Computed values

crystal & space group & system & theory & remark & result & experiment \\
\hline
CsCuSe & Cmcm, No. 63 & - & PBEsol & doubtful & direction-averaged hole mass mh (harmonic mean) 1.260 m₀ & - \\
SrTiF6 & Fm-3m, No. 225 & - & r2SCAN & - & calculated direct gap Eg,dir 5.453 eV & - \\
NbPt3 & Pm-3m, No. 221 & - & HSE06 & - & volume 16 A^3/atom & NbPt3 (P21/m): volume 15.35 Å³/atom (diffraction) \\
HfFeIrIn & F-43m, No. 216 & (110) biaxial strain, ε = -1.2% & r2SCAN & - & electronic DOS in a window of about ±0.2 eV centered on the Fermi energy 0.154 states/eV per atom; Fermi velocity averaged over the Fermi surface 2.116 10⁵ m/s; strain energy 5.853 meV/atom; average in-plane stress (tensile positive) -5.008 GPa & - \\
half-Heusler LuNiSb & - & - & HSE06 & - & calculated bandgap energy 0.4 eV & - \\
TaNb2N3 & P63mc & - & r2SCAN & - & electronic DOS in a window of about ±0.4 eV centered on the Fermi energy 0.291 states/eV per atom & - \\
V4ZnCuC2 & P-6m2 & - & PBEsol & - & elastic stiffness constant C44 71.45 GPa; ν (Hill average) 0.295; longitudinal wave velocity of the polycrystalline aggregate 6.775 km/s; transverse elastic wave velocity in the polycrystal 3.654 km/s; Debye characteristic temperature from elastic data 540.0 K & - \\
Pb3STeSe & Cmcm, No. 63 & - & r2SCAN & - & volume 30 A^3/atom & - \\
La3FeSb & P4mm & - & N12 & without LO-TO splitting & highest phonon wavenumber at q = 0 (without LO–TO splitting) 133 cm⁻¹ & - \\
MgCaNi2P2 & P-3m1, No. 164 & - & PBEsol & - & lowest optical phonon frequency at Γ (imaginary shown as negative) 133.7 cm⁻¹; phonon-limited basal-plane resistivity at 300 K 17.75 micro-ohm cm; c-axis electron-phonon resistivity at 300 K 40.94 micro-ohm cm; total EPC strength λ 0.422; electron mean free path (EMFP) at 300 K 6.970 nm & - \\
ordered Mg0.875Hg0.125O & Cmmm, No. 65 & - & PBEsol & - & total (electronic + ionic) dielectric constant 16 & - \\
LuNi4Ga & F-43m, No. 216 & - & LDA (VWN) & - & electronic DOS in a window of about ±0.2 eV centered on the Fermi energy 0.735 states/eV per atom & - \\